DFT results

In the lab, undoped InSe (P63/mmc) shows a band gap of 1.27 eV (300 K, optical absorption). We ran HSE06+D3(BJ) on Fe replacing In in beta-InSe (1 in 16) and found that its calculated widest gap near the Fermi level is 0.685 eV, its calculated gap between filled and empty levels is 0.685 eV, its net spin moment of the cell is 5 μB and its largest spin moment on one atom is 3.758 μB. When P replacing O in lithium niobate-type ZnGeO3 (1 in 24) is calculated with DD-r2SCANH, the calculated widest gap near the Fermi level is 3.012 eV, the calculated gap between filled and empty levels is 3.012 eV, the net spin moment of the cell is 1 μB and the largest spin moment on one atom is 0.415 μB. When neutral P on the As site (site 2 of 4) in In2Al3PAs4 (P1) (30-atom cell) is calculated with HSE06, the calculated widest gap near the Fermi level is 1.947 eV and the calculated gap between filled and empty levels is 1.947 eV. We ran PBEsol on Mn substituting for Cd (site 3 of 3) in Mg2Cd3S4Se (R3m) (16.7% Mn) and found that its calculated widest gap near the Fermi level is 0.545 eV and its calculated gap between filled and empty levels is 0.545 eV. We ran HSE06 on Pt replacing Pd in Cs2PdSb2 (C2/c) (1 in 6) and found that its calculated widest gap near the Fermi level is 1.270 eV and its calculated gap between filled and empty levels is 1.270 eV. We ran PBEsol+D3(BJ) on MgCdSe2 (P3m1) and found that its calculated widest gap near the Fermi level is 1.029 eV and its calculated gap between filled and empty levels is 1.029 eV. When Sb replacing Te (10-fold site) in La2STe2 (Cmc21) (1 in 12) is calculated with PBEsol (remark: doubtful), the calculated widest gap near the Fermi level is 0.483 eV. When a neutral S self-interstitial in Pb2CdSn2S5 (C2/m) (30-atom cell) is calculated with vdW-DF-cx, the calculated widest gap near the Fermi level is 0.229 eV and the calculated gap between filled and empty levels is 0.229 eV. In the lab, SrCuSF (P4/nmm) shows a band gap of 3.1 eV. When SrCuSF (P4/nmm) is calculated with BLYP, the calculated widest gap near the Fermi level is 1.647 eV and the calculated gap between filled and empty levels is 1.647 eV. When a neutral O self-interstitial in YSO (Cmce) (36-atom cell) is calculated with r2SCAN-L, the calculated widest gap near the Fermi level is 1.632 eV and the calculated gap between filled and empty levels is 1.632 eV. We ran DD-RSH-CAM on Br replacing I in RbAgI2 (I-4m2) (1 in 18) and found that its calculated widest gap near the Fermi level is 4.501 eV and its calculated gap between filled and empty levels is 4.501 eV. We ran EV93 on Cs replacing K in KNa4I5 (Immm) (1 in 5) and found that its calculated widest gap near the Fermi level is 4.326 eV and its calculated gap between filled and empty levels is 4.326 eV.